Simulation summary

At the DFT (r2SCAN) level, AuPt5Ca6 [Immm] shows a lattice constant a of 4.934 Å, a lattice constant b of 6.978 Å and a lattice constant c of 14.81 Å.
At the DFT (r2SCAN) level, Sn4Ir [P4/nbm] shows a lattice constant a of 6.384 Å, a lattice constant c of 5.700 Å, a density of 9.535 g/cm³, a mean distance to the nearest neighbour of 2.767 Å and a mean distance from Sn to its 2 nearest neighbours of 2.767 Å.
At the r2SCAN+rVV10 level, W3TaSe5Te3 [Pm] shows a lattice constant a of 5.928 Å, a lattice constant b of 3.427 Å and a lattice constant c of 13.53 Å.
According to r2SCAN+D3(BJ), the point defect As_{Te} (site 2 of 3) in Hf2STe3 [Pm] (1 of 12 replaced) has a lattice constant a of 6.660 Å, a lattice constant b of 3.843 Å, a lattice constant c of 6.675 Å, a mean distance from the doped site to its 3 nearest neighbours of 2.633 Å and a change in volume per atom of -2.353 %.
According to DFT (r2SCAN), MnP-type platinum monogermanide [Pnma] has a lattice constant a of 5.777 Å, a lattice constant b of 3.717 Å, a lattice constant c of 6.114 Å, a density of 13.54 g/cm³, a mean distance to the nearest neighbour of 2.482 Å and a shortest distance between two atoms of 2.482 Å. Experiment gives it a = 5.719, b = 3.697, c = 6.084 Å (diffraction, on the paper's own axes).
At the DFT (r2SCAN) level, PdIr2Zr [P4/mmm] shows a lattice constant a of 3.994 Å and a lattice constant c of 3.913 Å.
According to DFT (r2SCAN), the point defect P_{S} (next to 1 Mg and 3 Y) in CrY3Mg2S8 [R-3m] (1 of 16 replaced) has a lattice constant a of 7.741 Å, a lattice constant c of 18.88 Å, a mean distance from the doped site to its 4 nearest neighbours of 2.674 Å and a change in volume per atom of 0.475 %.
According to DFT (r2SCAN), Hg2SiTe4 [I-4] has a lattice constant a of 6.139 Å and a lattice constant c of 12.27 Å. Experimentally, Hg2SiTe4 (I-4) has a = 6.047, c = 12.012 Å (293 K, powder X-ray diffraction).
According to hybrid DFT (HSE06), MgCaS2 [Cmcm] has a lattice constant a of 4.074 Å, a lattice constant b of 15.86 Å, a lattice constant c of 5.521 Å, a density of 2.393 g/cm³, a mean distance to the nearest neighbour of 2.525 Å and a shortest distance between two atoms of 2.410 Å.
At the DFT (r2SCAN) level, Ga substituting for Zn (site 4 of 4) in Zn4STe3 [P3m1] (1 in 16) shows a lattice constant a of 4.211 Å, a lattice constant c of 13.83 Å, a mean distance from the doped site to its 4 nearest neighbours of 2.695 Å and a change in volume per atom of 1.034 %.
According to DFT-PBEsol, the point defect Ga_{Si} in EuKSiS4 [P21/m] (1 of 4 replaced) has a lattice constant a of 6.810 Å, a lattice constant b of 5.809 Å, a lattice constant c of 8.969 Å, a mean distance from the doped site to its 4 nearest neighbours of 2.254 Å and a change in volume per atom of 1.259 %.
According to DFT (r2SCAN), ZnScY2 [P4mm] has a lattice constant a of 3.469 Å and a lattice constant c of 8.641 Å.
At the hybrid DFT (HSE06) level, ScLiC2O6 [R-3] shows a lattice constant a of 4.723 Å and a lattice constant c of 15.45 Å.
According to DFT (r2SCAN), Ta substituting for V (next to 3 N) in V8Ga2C3N3 [P-3m1] (12.5% Ta) has a lattice constant a of 2.914 Å, a lattice constant c of 22.78 Å, a mean distance from the doped site to its 3 nearest neighbours of 2.169 Å and a change in volume per atom of 2.092 %.
At the DFT (r2SCAN) level, the point defect Li_{Ni} in Ni2GeO4 (nickel germanate) [Fd-3m] (1 of 8 replaced) shows a lattice constant a of 8.180 Å, a mean distance from the doped site to its 6 nearest neighbours of 2.067 Å and a change in volume per atom of -1.552 %.
At the DFT-PBEsol level, KMnSb [P4/nmm] (remark: not the ground state) shows a lattice constant a of 4.533 Å, a lattice constant c of 8.143 Å, a density of 4.284 g/cm³, a mean distance to the nearest neighbour of 2.963 Å and a shortest distance between two atoms of 2.707 Å. Measurements on it find a = 4.629, c = 8.121 Å (diffraction).